Computed values

PET-OMat-S (machine-learned potential) predicts that Hf4In2CO in P-3m1 has a volume of 17.5 Å3/atom.
DFT (PBEsol) gives hexagonal Rh5Mg in P-62m a volume of 13.9 Å3/atom.
DFT (r2SCAN) predicts that tetragonal Sn2Ca2SiP in P4mm has a volume of 26.6 Å3/atom.
r2SCAN+D3(BJ) gives Au2BrI in P-421m (at 2 GPa) a volume of 27.6 Å3/atom.
DFT (r2SCAN) gives monoclinic Zn3Ag6AuCd2 in C2/m a volume of 17.0 Å3/atom.
SevenNet-0 (machine-learned potential) predicts that tetragonal NbCrBa2SO5 in I4mm (remark: not the ground state) has a volume of 15.2 Å3/atom.
Stillinger-Weber (force field) gives rhombohedral Zn3HgSTe3 in R3m a volume of 27.1 Å3/atom.
DFT (PBEsol) predicts that tetragonal SnSi2 in I41/amd has a volume of 24.4 Å3/atom.
SOGGA11 predicts that tetragonal GaAuTe2 in I-42d (uniaxially strained by +3.6% along [110]) has a volume of 32.0 Å3/atom.
vdW-DF2 gives monoclinic Pb2HgICl3 in Cm a volume of 39.2 Å3/atom.
SG4 gives trigonal VTaN2 in P321 a volume of 10.2 Å3/atom.
N12 predicts that tetragonal VGeAs in I4mm has a volume of 14.0 Å3/atom.
DFT (r2SCAN) gives hexagonal Pt5W in P-62m (pressure: 1.5 GPa) a volume of 15.2 Å3/atom.
DFT (PBEsol) gives orthorhombic Al3Rh in Cmcm a volume of 14.8 Å3/atom.
DFT (PBEsol) gives rhombohedral AlZn2PdY4 in R-3m a volume of 21.7 Å3/atom.
hybrid DFT (HSE06) gives orthorhombic Cu2SiS3 in Cmc21 a volume of 17.9 Å3/atom.
DFT-LDA predicts that tetragonal YCuGeS4 in I-4 has a volume of 19.5 Å3/atom.
WC gives cubic RuTiK2C6 in Fm-3m a volume of 13.6 Å3/atom.
hybrid DFT (HSE06) gives orthorhombic ZrHf2N in Immm a volume of 17.7 Å3/atom.
hybrid DFT (HSE06) predicts that hexagonal perovskite NiBaO3 (uniaxially strained by -1% along [0001]) has a volume of 13.1 Å3/atom. In experiments on unstrained NiBaO3 (P63/mmc), the volume is 13.20 Å³/atom (diffraction).
DFT (r2SCAN) gives trigonal Zn4CdTe5 in P3m1 (+2% equibiaxial strain in (0001)) a volume of 30.7 Å3/atom.
DFT (PBEsol) gives tetragonal SnSiGe2 in P-4m2 (-0.75% equibiaxial strain in (001)) a volume of 24.4 Å3/atom.
DFT (r2SCAN) predicts that Ca4Pt in Pm-3m has a volume of 36.2 Å3/atom.
DFT (r2SCAN) predicts that cubic LuKCs2Cl6 in Fm-3m has a volume of 34.1 Å3/atom.
DFT (PBEsol) predicts that monoclinic SnCa2GeSe4 in P2/m (-2.25% equibiaxial strain in (001)) has a volume of 24.5 Å3/atom.
PET-OMAD-S (machine-learned potential) gives hexagonal HgMgO2 in P63/mmc a volume of 13.3 Å3/atom.
DFT (r2SCAN) predicts that RbNa2TaSe4 in I-42m has a volume of 31.9 Å3/atom.
GFN1-xTB (tight binding) gives trigonal In4P2AsSb in P3m1 a volume of 28.6 Å3/atom.
DFT (PBEsol) gives monoclinic Ni3NCl2I in Pm a volume of 18.1 Å3/atom.
mBEEF gives tetragonal Ti3TaC2N2 in I4/mmm a volume of 10.0 Å3/atom.
PET-OMAD-S (machine-learned potential) predicts that BaCaGa4O8 in Imm2 (at 15 GPa) has a volume of 12.2 Å3/atom. As measured, BaCaGa4O8 (Imm2) at ambient pressure has a volume of 14.01 Å³/atom (293 K, diffraction).
DFT (PBEsol) predicts that tetragonal AlGa3N4 in I-42m (uniaxially strained by -1.5% along [001]) has a volume of 11.1 Å3/atom.